ordered GaAs0.75P0.25 [P-43m], neutral phosphorus-site vacancy, 32-atom cell | PBE | calculated widest DOS gap near the Fermi level E_F 0.625 eV | calculated energy of the lowest unoccupied state relative to the highest occupied state 0.000 eV [measured: GaAs0.75P0.25 (alloy, F-43m): band gap 1.72 eV (film, photoluminescence)]
ordered Hf0.5Zr0.5O2 [P21/m] | HSE06@PBE | calculated minimum direct band gap 6.327 eV
In3GaSe2TeS [P31m] | PBE+D3 | hole eff. mass (directional harmonic avg.) 0.170 mₑ
Hf2PS2Cl [Pm] | PBE+D3(BJ) | bulk modulus 35 GPa
ordered Al0.75Ga0.25P0.75As0.25 [Cm] | SevenNet-0 (machine-learned potential) | highest phonon frequency at q = 0 for the cell used in the calculation 394.2 cm^-1
open-framework Si (Si24), (001)-oriented surface, 19.0 Å film, hydrogen-capped | r²SCAN | electron affinity 3.76 eV
cobalt nickel silicide (CoNiSi4) [P4/mmm], neutral silicon-site vacancy, 24-atom cell | r²SCAN | electronic DOS in a window of about ±0.4 eV centered on the Fermi energy 0.286 states/eV per atom
Ti4CN [I-4m2] | PBEsol | a-axis lattice constant 4.159 Å | lattice constant c 8.803 Å | calculated density 4.744 g/cc | ⟨d_NN⟩ 2.057 Å | minimum interatomic distance 2.046 Å
orthorhombic PtSi [Pnma] | PET-MAD-S 1.6 (machine-learned potential) | formation energy -0.69 eV/atom [measured: formation enthalpy -0.62 eV/atom (298.15 K)]
vanadium niobium oxide (VNbO4) [P21/c] | HSE06 | highest spin magnetic moment among all atomic sites 1.486 μ_B
ordered InTe0.5Se0.5 [P63mc] | LDA+SOC (remark: doubtful: the gap is so narrow that the bands may be crossed or inverted) | calculated electronic band gap 0.02 eV
mercury barium copper oxide (HgBa2CuO4) [P4/mmm], lithium-for-copper substitution, 1 in 4 | PBEsol | substitution energy -2.02 eV
Ba3Ta2O8 [R-3m] | PBE | formation energy -3.09 eV/atom
CrNb2CN2 [Imm2] | LDA | electronic DOS in a window of about ±0.2 eV centered on the Fermi energy 0.485 states/eV per atom | spin polarization near the Fermi level 21.86 % | highest spin magnetic moment among all atomic sites 2.165 μ_B
Sb2Te3 [Pnma], sheet, 3 layers | SevenNet-0+D3(BJ) (machine-learned potential) | cleavage energy 0.42 J m⁻²
CoAl4 intermetallic [R-3m] | rSCAN | electronic DOS in a window of about ±0.4 eV centered on the Fermi energy 0.447 states/eV per atom | spin polarization near the Fermi level -20.57 % | highest spin magnetic moment among all atomic sites 1.044 μ_B
Nb3Ga2 intermetallic [P4/mbm], (100)-oriented surface, 3.5 Å film | PBE | ⟨d_NN⟩ 2.713 Å | separation of the film's two opposite outermost atomic planes 2.437 Å | minimum interatomic distance 2.712 Å
Cu [Fm-3m] | MACE-MPA-0 (machine-learned potential) | volume 12.1 Å^3/atom [measured: volume 11.83 Å³/atom (diffraction)]
ordered Na0.5Li0.5NbO3 [R3] | GW (G₀W₀@PBE) | calculated electronic band gap 4.64 eV
YAgF4 [R-3m], (11-20) surface, 4.0 Å film | PBE | electron affinity 3.83 eV
CaBe2Ge2 [Cmme] | PBE+D3(BJ) | electronic DOS in a window of about ±0.4 eV centered on the Fermi energy 0.148 states/eV per atom
Ni3Si [P4/mmm], neutral Ni vacancy (site 2 of 2), under +2% of biaxial strain in the (001) plane, 32-atom cell, Si-rich | PBEsol | defect formation enthalpy ΔH_f 1.07 eV
K6Si2O7 [P21/c], neutral K vacancy (site 1 of 3), 30-atom cell, from the pure elements | PBEsol (remark: doubtful: it includes the strain energy of another functional's geometry) | defect formation enthalpy ΔH_f 3.75 eV
TiSSe [P3m1], isolated sheet, 1 layer | PBE+D3(BJ) | formation energy -1.16 eV/atom
B4N3P [P3m1] | PET-MAD-S 1.6 (machine-learned potential) | isotropic shear modulus μ (Hill approximation) 242.5 GPa | Young's modulus E in the Hill approximation 564.5 GPa | elastic constant C11 540.7 GPa | elastic constant C12 118.1 GPa | elastic constant C13 94.69 GPa | elastic constant C33 869.7 GPa
hafnium carbide (Hf6C5) [C2/m], boron-for-carbon substitution (site 3 of 3), 1 in 15 | PET-OMAD-S (machine-learned potential) | substitution energy 1.31 eV
Hf4CN3 [R-3m], phosphorus-for-nitrogen substitution (site 1 of 2), 1 in 12 | r²SCAN (remark: doubtful) | substitution energy 3.41 eV
ordered Mg0.5Zn0.5Rh2O4 [F-43m] | PBE | calculated density 6.525 g/cc | ⟨d_NN⟩ 2.038 Å | a-axis lattice constant 8.620 Å | average distance from Zn to its 4 nearest neighbors 2.029 Å | average distance from Mg to its 4 nearest neighbors 2.024 Å
PbTe [P63/mmc], (010) surface, 11.6 Å film | PBEsol | electron affinity 4.36 eV [measured: PbTe (cubic, Fm-3m): electron affinity 4.6 eV (298 K)]
cesium lead bromide (CsPbBr3) [I4/mcm], (100)-oriented surface, 12.5 Å film | PBE | electron affinity 3.61 eV
ordered NbMoSe1.5S1.5 [Pm] | PET-OMat-S (machine-learned potential) | bulk modulus 73 GPa
Pb3C2Ge [P3m1] | LDA (VWN) | electronic DOS in a window of about ±0.4 eV centered on the Fermi energy 0.243 states/eV per atom